InAlPAs (Pmm2), +1% uniaxial strain along [001]
functional: GW (G0W0 from PBE)
theoretical band gap: 1.7 eV

MgS (#216)
functional: PET-OMat-S+D3(BJ) (machine-learned potential)
longitudinal speed of sound in a polycrystal: 6.329 km/s
transverse speed of sound in a polycrystal: 2.956 km/s
elastic Debye temperature: 352.3 K

NiB (Pm-3m)
functional: DFT (PBEsol)
bulk modulus: 305 GPa

V2WC3 (I4/mmm)
functional: DFT (PBE)
volume: 10 Å³ per atom

Li2AsPS6 (#8)
functional: r2SCAN meta-GGA
shortest distance from As to its first shell of neighbours: 2.102 Å
longest distance from As to its first shell of neighbours: 2.266 Å

In2AlSbAs2 (#156), under biaxial strain of +1.6% in the (0001) plane, other dimensions fixed
functional: PET-OMat-S+D3(BJ) (machine-learned potential)
lowest optical phonon at the zone centre (negative if imaginary): 30.61 cm⁻¹

YTiGe (#129), ε_biax = -2.4% in the (001) plane
functional: DFT (PBEsol)
density of states within about 0.2 eV of the Fermi level: 1.089 states/eV per atom
energy relative to the unstrained cell: 16.05 meV/atom
mean in-plane stress, positive in tension: -4.970 GPa

LiH (#225)
functional: r2SCAN meta-GGA
volume: 8 Å³ per atom
observed: volume = 8.45 Å³/atom (diffraction)

1T-HfSe2, ε_biax = -1.6% in the (0001) plane
functional: PBE+D3(BJ)
remark: without LO-TO splitting
highest zone-center phonon: 227 cm⁻¹

Zn4GeSiO8 (#156)
functional: rigid-ion Morse (force field)
shear modulus (Hill average): 36.67 GPa
Young's modulus (Hill average): 99.47 GPa
elastic constant C11: 140.0 GPa
elastic constant C12: 99.03 GPa
elastic constant C13: 65.99 GPa
elastic constant C33: 339.0 GPa

Sn2GeSiO8 (P2/m)
functional: DFT (PBEsol)
theoretical smallest direct gap: 1.430 eV

MgScGaO4 (#160), ε_biax = -1.5% in the (0001) plane
functional: r2SCAN meta-GGA
strain normal to the (0001) plane: 1.503 %